{"formula": "monoclinic K2AuLiS2", "sg": "C2/m, No. 12", "xc": "GGA-PBEsol", "remark": "without LO-TO splitting", "highest phonon wavenumber at q = 0 (without LO–TO splitting) [cm^-1]": 593}
{"formula": "TiMo2Ru", "sg": "F-43m", "case": "at 9 GPa", "xc": "GGA-PBEsol", "remark": "without LO-TO splitting", "highest phonon wavenumber at q = 0 (without LO–TO splitting) [cm^-1]": 263}
{"formula": "orthorhombic ZrNi5", "sg": "Cmmm, No. 65", "case": "+1.6% uniaxial deformation along [010]", "xc": "GGA-PBEsol", "remark": "without LO-TO splitting", "highest phonon wavenumber at q = 0 (without LO–TO splitting) [cm^-1]": 262}
{"formula": "orthorhombic HfZr2N", "sg": "Immm, No. 71", "xc": "PET-MAD-S 1.6 (machine-learned potential)", "remark": "without LO-TO splitting", "highest phonon wavenumber at q = 0 (without LO–TO splitting) [cm^-1]": 541}
{"formula": "tetragonal Ga4AlAs5", "sg": "I-4m2, No. 119", "xc": "PET-OMAD-S (machine-learned potential)", "remark": "without LO-TO splitting", "highest phonon wavenumber at q = 0 (without LO–TO splitting) [cm^-1]": 371}
{"formula": "tetragonal NbPd4", "sg": "I4/m, No. 87", "xc": "r²SCAN", "remark": "without LO-TO splitting", "highest phonon wavenumber at q = 0 (without LO–TO splitting) [cm^-1]": 198}
{"formula": "rhombohedral La2SeF2Cl2", "sg": "R-3m, No. 166", "case": "+2.4% strain along the [1-100] axis, no transverse cell relaxation", "xc": "PET-MAD-S 1.6+D3(BJ) (machine-learned potential)", "remark": "without LO-TO splitting", "highest phonon wavenumber at q = 0 (without LO–TO splitting) [cm^-1]": 295}
{"formula": "tetragonal Mg4RhNi", "sg": "I422, No. 97", "xc": "GGA-PBEsol", "remark": "without LO-TO splitting", "highest phonon wavenumber at q = 0 (without LO–TO splitting) [cm^-1]": 311}
{"formula": "orthorhombic KBaRu2O6", "sg": "Pmmm, No. 47", "xc": "MACE-MPA-0 (machine-learned potential)", "remark": "without LO-TO splitting", "highest phonon wavenumber at q = 0 (without LO–TO splitting) [cm^-1]": 601}
{"formula": "tetragonal Au4Ga3", "sg": "I4/mmm, No. 139", "case": "in the unit cell of Au4Al3", "xc": "PET-OMat-S (machine-learned potential)", "remark": "without LO-TO splitting", "highest phonon wavenumber at q = 0 (without LO–TO splitting) [cm^-1]": 209}
{"formula": "monoclinic LaHSe2", "sg": "P21/m, No. 11", "case": "in the unit cell of LaHS2", "xc": "GGA-PBEsol", "remark": "without LO-TO splitting", "highest phonon wavenumber at q = 0 (without LO–TO splitting) [cm^-1]": 2256}
{"formula": "Ag2PbBr4", "sg": "C2/m", "case": "+0.75% biaxial strain in the (010) plane", "xc": "GGA-PBEsol", "remark": "without LO-TO splitting", "highest phonon wavenumber at q = 0 (without LO–TO splitting) [cm^-1]": 162}
{"formula": "tetragonal In6AlN7", "sg": "I-4m2, No. 119", "xc": "GGA-PBEsol", "remark": "without LO-TO splitting", "highest phonon wavenumber at q = 0 (without LO–TO splitting) [cm^-1]": 626}
{"formula": "orthorhombic SnCl3Br", "sg": "Pmn21, No. 31", "case": "at a pressure of 4.5 GPa", "xc": "HSE06+D3", "remark": "without LO-TO splitting", "highest phonon wavenumber at q = 0 (without LO–TO splitting) [cm^-1]": 403}
{"formula": "cubic Cs2NaAlF6", "case": "biaxial ε∥ = -1%, (001) plane", "xc": "GGA-PBEsol", "remark": "without LO-TO splitting", "highest phonon wavenumber at q = 0 (without LO–TO splitting) [cm^-1]": 524}
{"formula": "rhombohedral caesium hexafluorobromate", "sg": "R-3m, No. 166", "case": "biaxial ε∥ = +0.75%, (11-20) plane", "xc": "HSE", "remark": "without LO-TO splitting", "highest phonon wavenumber at q = 0 (without LO–TO splitting) [cm^-1]": 592, "lab value": "unstrained CsBrF6 (R-3): highest zone-centre phonon 562 cm⁻¹ (powder, Raman)"}
{"formula": "monoclinic SrCaO4", "sg": "C2, No. 5", "case": "biaxial ε∥ = +1.5%, (001) plane", "xc": "PET-OMat-S (machine-learned potential)", "remark": "without LO-TO splitting", "highest phonon wavenumber at q = 0 (without LO–TO splitting) [cm^-1]": 827}
{"formula": "cubic Ca4Sc6O13", "sg": "I-43m, No. 217", "xc": "HSE12s", "remark": "without LO-TO splitting", "highest phonon wavenumber at q = 0 (without LO–TO splitting) [cm^-1]": 716}
{"formula": "MnGaF6", "sg": "R-3", "xc": "GGA-PBEsol", "remark": "without LO-TO splitting", "highest phonon wavenumber at q = 0 (without LO–TO splitting) [cm^-1]": 613}
{"formula": "trigonal SrPbTeO6", "sg": "P312, No. 149", "case": "shear strain of +3% between the [0001] and [11-20] directions", "xc": "GGA-PBEsol", "remark": "without LO-TO splitting", "highest phonon wavenumber at q = 0 (without LO–TO splitting) [cm^-1]": 652}
{"formula": "orthorhombic AuCu2Sn", "sg": "Amm2, No. 38", "xc": "GGA-PBEsol", "remark": "without LO-TO splitting", "highest phonon wavenumber at q = 0 (without LO–TO splitting) [cm^-1]": 201}
{"formula": "orthorhombic Cr5Cu", "sg": "Cmmm, No. 65", "xc": "r²SCAN", "remark": "without LO-TO splitting", "highest phonon wavenumber at q = 0 (without LO–TO splitting) [cm^-1]": 351}
{"formula": "Ca6HfO8", "sg": "Fm-3m", "xc": "GGA-PBEsol", "remark": "without LO-TO splitting", "highest phonon wavenumber at q = 0 (without LO–TO splitting) [cm^-1]": 606}
{"formula": "KAgSe", "sg": "P4/nmm", "case": "+1.8% shear strain between [001] and [110]", "xc": "r²SCAN", "remark": "without LO-TO splitting", "highest phonon wavenumber at q = 0 (without LO–TO splitting) [cm^-1]": 146}
{"formula": "trigonal CoPt2Si6", "sg": "P-3m1, No. 164", "xc": "PET-OMat-S (machine-learned potential)", "remark": "without LO-TO splitting", "highest phonon wavenumber at q = 0 (without LO–TO splitting) [cm^-1]": 384}
{"formula": "orthorhombic InGaPSb", "sg": "Pmm2, No. 25", "case": "biaxial ε∥ = +2%, (100) plane", "xc": "GGA-PBEsol", "remark": "without LO-TO splitting", "highest phonon wavenumber at q = 0 (without LO–TO splitting) [cm^-1]": 291}
{"formula": "Si5C4Ge", "sg": "I-4", "xc": "GGA-PBEsol", "remark": "without LO-TO splitting", "highest phonon wavenumber at q = 0 (without LO–TO splitting) [cm^-1]": 770}
{"formula": "orthorhombic CN", "sg": "Pnnm, No. 58", "case": "biaxial ε∥ = -1.5%, (010) plane", "xc": "HSE", "remark": "without LO-TO splitting", "highest phonon wavenumber at q = 0 (without LO–TO splitting) [cm^-1]": 1450, "lab value": "unstrained CN (Pbca): highest zone-centre phonon 2340 cm⁻¹ (20 K, Raman spectroscopy)"}
{"formula": "trigonal Sn3Ge8C", "sg": "P3m1, No. 156", "xc": "GFN1-xTB (tight binding)", "remark": "without LO-TO splitting", "highest phonon wavenumber at q = 0 (without LO–TO splitting) [cm^-1]": 577}
{"formula": "tetragonal Y2SnMoO8", "sg": "I-4, No. 82", "xc": "r²SCAN", "remark": "without LO-TO splitting", "highest phonon wavenumber at q = 0 (without LO–TO splitting) [cm^-1]": 861}
{"formula": "cubic CdRhPdZn", "sg": "F-43m, No. 216", "xc": "HSE", "remark": "without LO-TO splitting", "highest phonon wavenumber at q = 0 (without LO–TO splitting) [cm^-1]": 195}
{"formula": "tetragonal Rb2MgGeTe4", "sg": "I-42m, No. 121", "case": "+1.6% biaxial strain in (100), no Poisson relaxation", "xc": "r²SCAN", "remark": "without LO-TO splitting", "highest phonon wavenumber at q = 0 (without LO–TO splitting) [cm^-1]": 257}